Calculated properties

formula; symmetry; system; expt.; theory; remark; result
intermetallic Zr3Al; P63/mmc; -; Zr3Al (Pm-3m): volume 21.18 Å³/atom (diffraction); DFT-PBEsol; -; mean atomic volume 20.4 A^3/atom
marcasite-type osmium diantimonide; -; uniaxial [100] strain of +2%, laterally clamped; -; PET-OMat-S (machine-learned potential); without LO-TO splitting; highest phonon wavenumber at q = 0 (without LO–TO splitting) 218 cm^-1
C14 Laves phase TiFe2; P63/mmc; (0001) plane strained biaxially by -4.5%, remaining dimensions unchanged; -; SevenNet-l3i5 (machine-learned potential); -; "strain energy 27.55 meV per atom; half-trace of the in-plane stress tensor (compression negative) -14.84 GPa"
Ge1 Mg1 O6 Si1 Zn1; R3; (0001) in-plane biaxial strain of -1.5%; -; DFT-HSE06; -; calculated E_g^dir 5.540 eV
4H-strontium manganite; P63/mmc; (0001) in-plane biaxial strain of -1.5%; unstrained SrMnO3 (4H hexagonal perovskite, P63/mmc): a = 5.447, c = 9.083 Å (ceramic, 300 K, powder XRD); DFT-PBE; not the ground state; "lattice parameter a 5.422 Å; lattice constant c 9.256 Å; density 5.370 g/cm³; nearest-neighbor distance averaged over all atoms 2.061 Å; shortest center-to-vertex distance in the O coordination polyhedron 1.889 Å; largest O–ligand distance in the first coordination shell 1.914 Å"
CrNbO4 (chromium niobate); Cmmm; -; -; DFT-r2SCAN; doubtful: it includes the strain energy of another functional's geometry; formation energy -2.69 eV per atom
S1 Se3 Sn1 Zr1; -; two-dimensional crystal, uniaxial Δa/a_0 = +1.2%, with a the shortest lattice vector; -; DFT-PBEsol; -; electron work function 6.03 eV
Si1 Sn1; Cm; (001) plane strained biaxially by +1.5%, remaining dimensions unchanged; -; DFT-r2SCAN; -; "density of states N(E) averaged over approximately E_F ± 0.2 eV 0.029 states/eV per atom; strain energy 5.512 meV per atom; half-trace of the in-plane stress tensor (compression negative) 2.119 GPa"
CsCl-type AlNi; -; at the lattice parameters of AlCu; "unstrained AlNi (Pm-3m): shear modulus 71.5 GPa (polycrystal, 295 K), C12 143.2 GPa (single crystal), C44 112.1 GPa (single crystal); unstrained AlNi (Pm-3m): Young's modulus 188 GPa (polycrystal, 298 K), C11 204.6 GPa (single crystal), Poisson's ratio 0.318 (ultrasonic pulse-echo)"; CHGNet 0.3.0 (machine-learned potential); -; "arithmetic mean of the Voigt and Reuss shear moduli 26.18 GPa; E_Hill 71.87 GPa; elastic modulus C11 111.5 GPa; elastic modulus C12 85.71 GPa; elastic modulus C44 41.93 GPa; Poisson's ratio (Hill) 0.373"
Bi3InS3Se3; R3m; +2% biaxial strain in the (001) plane, other dimensions held; -; PBE+D3(BJ); -; CBM effective mass 0.19 m_0
4H-silicon carbide; -; initial structure: P63mc, variant 1; SiC (cubic, F-43m): smallest direct gap 6.0 eV (300 K); GW (G₀W₀@PBE); -; calculated E_g^dir 4.274 eV
TaNbO4; Cmmm; at 6 GPa; -; DFT-PBEsol; -; density of states N(E) averaged over approximately E_F ± 0.2 eV 0.461 states/eV per atom
CuInO2 (copper indium oxide); P3m1; -; -; DFT-PBEsol; -; "density of states N(E) averaged over approximately E_F ± 0.2 eV 0.426 states/eV per atom; average electron speed at the Fermi level 1.953 10⁵ m/s"
SnSiO4; F-43m; -; -; DFT-PBEsol; -; mean atomic volume 22.4 A^3/atom
WC-type niobium nitride; -; -; volume 10.44 Å³/atom (diffraction); MS2; -; mean atomic volume 10.7 A^3/atom
cobalt nickel silicide Co4NiSi10; R-3m; -; -; PET-OMat-S (machine-learned potential); -; formation energy -0.44 eV per atom
S1 Se5; P1; +2% strain applied along the [001] axis; -; DFT (LDA); -; CBM effective mass 0.10 m_0
Cd1 Pb1 Se1 Te1; R3m; +0.8% strain applied along the [0001] axis; -; DFT-r2SCAN; -; mean strain normal to the load axis -0.280 %
MgHfO3 (magnesium hafnate); C2/m; -; -; SevenNet-0 (machine-learned potential); -; formation energy -3.04 eV per atom
Cd1 Mg2 S1 Se2; Cmc21; -; -; PET-OMAD-S (machine-learned potential); -; formation energy -1.04 eV per atom
lanthanum silver indium antimonide La2AgInSb4; P-4m2; under 3 GPa pressure; -; DFT-r2SCAN; -; "lattice parameter a 4.389 Å; lattice constant c 11.12 Å; density 7.654 g/cm³; nearest-neighbor distance averaged over all atoms 3.105 Å; shortest center-to-vertex distance in the In coordination polyhedron 3.030 Å; largest In–ligand distance in the first coordination shell 3.103 Å"
Cd2SSe; P4/mmm; at 8 GPa; -; PBE+D3; -; mean atomic volume 19.8 A^3/atom
N2 O1 Ti2; Cmc21; -; -; PBE+U; -; mean atomic volume 16.9 A^3/atom
sodium palladium iodide Na2PdI6; Fm-3m; -; -; B3LYP; -; calculated bandgap energy 0.00 eV
Se1 Te1 Zn2; P2; (100) in-plane biaxial strain of +1.2%; -; MACE-MPA-0 (machine-learned potential); -; "strain energy 2.140 meV per atom; half-trace of the in-plane stress tensor (compression negative) 1.176 GPa"
B1 zirconium nitride; -; (001) in-plane biaxial strain of +3%; unstrained ZrN (Fm-3m): volume 11.99 Å³/atom (diffraction); DFT-r2SCAN; -; mean atomic volume 12.7 A^3/atom
scandium aluminum nitride ScAlN2; P3m1; -; -; DFT-PBEsol; -; B_0 163 GPa
fluorite-type lead fluoride; -; -; band gap 5.0 eV (cubic); GW (G₀W₀@PBE); -; calculated bandgap energy 6.23 eV
W7Ta; C2/m; -; -; PET-OMat-S (machine-learned potential); -; mean atomic volume 16.4 A^3/atom
O4 P1 Ta1; Cmcm; -; -; SevenNet-0 (machine-learned potential); without LO-TO splitting; highest phonon wavenumber at q = 0 (without LO–TO splitting) 972 cm^-1
rock-salt NbC; Fm-3m; -; shear modulus 167 GPa (average shear modulus), Young's modulus 580 GPa, C11 620 GPa (rock salt, single crystal), C12 200 GPa (rock salt, single crystal); DFT-PBE; -; "density of states N(E) averaged over approximately E_F ± 0.2 eV 0.372 states/eV per atom; average electron speed at the Fermi level 7.988 10⁵ m/s; arithmetic mean of the Voigt and Reuss shear moduli 203.1 GPa; E_Hill 497.7 GPa; elastic modulus C11 662.2 GPa; elastic modulus C12 121.7 GPa"
Al1 Ga5 N3 Sb3; Pm; -; -; DFT-PBE; -; "shortest center-to-vertex distance in the Al coordination polyhedron 1.845 Å; largest Al–ligand distance in the first coordination shell 1.975 Å"